DFT results

Task: estimate the r2SCAN+U result for CuCoMnF₆ [P1].
Answer: volume per atom 12.1 A^3/atom

Task: estimate the r2SCANh result for TlSr2TaO6 [R-3].
Answer: volume per atom 13.9 A^3/atom

Q: What does r²SCAN give for Cu₂PdF₆ [P2₁/c]?
A: The volume per atom is 12.2 A^3/atom.

Task: estimate the r2SCAN+rVV10 result for KBe13 [Fm-3c].
Answer: volume per atom 10.1 A^3/atom

Task: estimate the PBE result for GaTeCl [Pnnm].
Answer: volume per atom 33.1 A^3/atom
In the lab, GaTeCl (Pnnm) shows a volume of 28.80 Å³/atom (diffraction).

Q: What does r2SCAN+rVV10 give for La3NI3 [P-31m]?
A: The volume per atom is 32.8 A^3/atom.

Task: estimate the r2SCAN+rVV10 result for lead bismuth oxybromide [P4/mmm].
Answer: volume per atom 20.2 A^3/atom

Task: estimate the PBE result for K₂LiGaAs₂ [Ibam].
Answer: volume per atom 25.8 A^3/atom
When K2LiGaAs2 (Cmce) is measured, the volume is 24.63 Å³/atom (diffraction).